* tetragonal ordered GaSb0.5As0.5 in P-4m2: DFT-LDA (remark: doubtful: the gap is so narrow that the bands may be crossed or inverted) calculated lowest direct bandgap 0.046 eV; vs lab value: GaSb0.5As0.5 (alloy, F-43m): band gap = 0.81 eV
* monoclinic ordered NaCl0.6I0.4 in C2/m, (001) plane strained biaxially by -1%: HSE06@PBE calculated lowest direct bandgap 4.410 eV
* GeSiCSn in Pmn21: DFT-LDA (remark: doubtful: the gap is so narrow that the bands may be crossed or inverted) calculated lowest direct bandgap 0.186 eV
* orthorhombic Sn2BiKO6 in Amm2, under uniaxial strain of +2% in the [010] direction: DFT-LDA calculated lowest direct bandgap 1.328 eV
* trigonal tin nitride in P31c: DFT (PBEsol) calculated lowest direct bandgap 0.333 eV; vs lab value: Sn3N4 (Fd-3m): band gap = 1.6 eV (powder, soft X-ray absorption and emission spectroscopy)
* hexagonal ordered Si0.5Ge0.5 in P-6m2: GW (G₀W₀@PBE) calculated lowest direct bandgap 1.303 eV
* monoclinic TeSe5 in C2, (010) plane strained biaxially by +0.5%: DFT (PBEsol) calculated lowest direct bandgap 0.276 eV
* tetragonal BiLiO2 in P4mm: GW (G₀W₀@PBE) calculated lowest direct bandgap 2.225 eV
* trigonal magnesium antimonide, (0001) plane strained biaxially by -2.25%: GW (G₀W₀@PBEsol) calculated lowest direct bandgap 1.971 eV
* Pb2ZrTiO6 in Fm-3m: PBE0 (remark: doubtful: the step to a band edge, which was taken from another method's bands, may not hold here) calculated lowest direct bandgap 4.658 eV
* Lu4AlNbO10 in Cc: WC calculated lowest direct bandgap 3.461 eV
* trigonal GeSi2 in P3m1, -3% strain along [0001], no Poisson relaxation: WC calculated lowest direct bandgap 0.794 eV
* B1 zinc oxide: PBE0 calculated lowest direct bandgap 4.864 eV; vs lab value: ZnO (P63mc): band gap = 3.2 eV (bulk)
* trigonal Zr3SnPb2O9 in P-3m1: DFT (PBE) calculated lowest direct bandgap 2.245 eV
* orthorhombic ordered Cd0.5Zn0.5Te in Pmm2: DFT (PBE) calculated lowest direct bandgap 0.729 eV
* trigonal Ga2InYO6 in P-3m1, at the lattice parameters of ScInGa2O6: DFT (PBE) calculated lowest direct bandgap 2.364 eV
* rhombohedral ordered In0.5Al0.5N in R3m: DFT (PBE) calculated lowest direct bandgap 0.753 eV; vs lab value: In0.5Al0.5N (alloy, wurtzite, P63mc): optical gap = 2.56 eV (film, sputtered on sapphire, degenerate n-type 10^20-10^21 cm-3, Burstein-Moss shifted)
* TiO2 in P3221: DFT-LDA calculated lowest direct bandgap 3.596 eV; vs lab value: TiO2 (anatase, I41/amd): smallest direct gap = 3.98 eV (experiment quoted from earlier work)
* orthorhombic Cr2MoSi6 in C222, +1% biaxial strain in (010), no Poisson relaxation: DFT (PBE) calculated lowest direct bandgap 0.458 eV
* rock-salt MgS in Fm-3m, -1% uniaxial strain along [001]: DFT-LDA calculated lowest direct bandgap 3.622 eV
* orthorhombic barium metaplumbate in Imma, (001) plane strained biaxially by +1.6%: HSE06@PBE (remark: doubtful: the step to a band edge, which was taken from another method's bands, may not hold here) calculated lowest direct bandgap 0.455 eV
* wurtzite aluminum phosphide, pressure: 2 GPa: B3PW91 calculated lowest direct bandgap 3.819 eV; vs lab value: AlP (zincblende, F-43m) at ambient pressure: smallest direct gap = 3.62 eV (300 K, excitonic gap, photoluminescence)
* cubic ordered Mg0.5Zn0.5In2O4 in F-43m, (001) plane strained biaxially by -3%: HSE06@PBE calculated lowest direct bandgap 2.980 eV
* cubic cesium bismuthide in Fm-3m, pressure: 2 GPa: r2SCAN+SOC calculated lowest direct bandgap 1.051 eV
* monoclinic ordered In0.25Al0.75P in Pm: GLLB-SC calculated lowest direct bandgap 2.875 eV
* tetragonal ordered SrZr0.5Ti0.5O3 in P4/mmm: HSE06 hybrid DFT calculated lowest direct bandgap 3.640 eV
* ScBiSTe2, sheet: WC calculated lowest direct bandgap 0.846 eV
* Cd10SSe9 in Cm, +4.5% shear strain between [010] and [100]: HSE06@PBE calculated lowest direct bandgap 1.322 eV
* Rb2SnF6 in P-3m1: HSE06 hybrid DFT calculated lowest direct bandgap 7.521 eV
* cubic silicon nitride in Fd-3m, at the lattice parameters of Ge3N4: GLLB-SC calculated lowest direct bandgap 5.054 eV; vs lab value: unstrained Si3N4 (cubic spinel, Fd-3m): band gap = 4.8 eV (powder, soft X-ray absorption and emission spectroscopy)
* monoclinic GeSi2N4 in Pm, under uniaxial strain of -3% in the [001] direction: DFT (PBE) calculated lowest direct bandgap 3.535 eV
* trigonal Sc3YIn4N8 in P3m1: r2SCAN meta-GGA calculated lowest direct bandgap 1.326 eV